Computed values

Within PBEsol, Mn on the Na site (Mn$_{\mathrm{Na}}$) in WNiLaNaO$_6$ (space group P2$_1$/m, No. 11) (1 in 4) is found to have a calculated maximum bandgap in the neighbourhood of the Fermi energy of 0.756 eV and a calculated E$_{gap}$ (HOMO-LUMO) of 0.000 eV.
Ta on the vanadium site (Ta$_{\mathrm{V}}$) in AgVO$_3$ (silver metavanadate) (space group C2/c, No. 15) (1 in 8) was studied in r²SCAN0 (remark: doubtful: this method may have relaxed the cell to another structure than the given one), where its calculated maximum bandgap in the neighbourhood of the Fermi energy equals 4.538 eV and its calculated E$_{gap}$ (HOMO-LUMO) equals 4.538 eV.
O on the N site (O$_{\mathrm{N}}$) (site 5 of 5) in GaIn$_4$N$_5$ (space group R3m, No. 160) (1 in 15) was studied in HSE06, where its calculated maximum bandgap in the neighbourhood of the Fermi energy equals 0.236 eV and its calculated E$_{gap}$ (HOMO-LUMO) equals 0.000 eV. Experimentally, Ga0.2In0.8N (alloy, P63mc) has a band gap of 0.98 eV (film, 10 K, photoluminescence).
MnAuK$_2$Br$_6$ (space group P$\bar{1}$, No. 2) was studied in HSE06 (remark: doubtful), where its calculated maximum bandgap in the neighbourhood of the Fermi energy equals 1.809 eV.